Calculated properties

Q: What does an estimate of Ce³⁺'s light (PBEsol ΔSCF and a learned potential's force constants, scaled to measurement) give for YOBr (Pmmn)?
A: The estimated Ce³⁺ 5d–4f photoluminescence (PL) energy is 3.31 eV.

Task: estimate the an estimate of Ce³⁺'s light (PBEsol ΔSCF and a learned potential's force constants, scaled to measurement) result for ordered Sr0.5Ca0.5SiN2 (I-4).
Answer: estimated Ce³⁺ 5d–4f photoluminescence (PL) energy 2.58 eV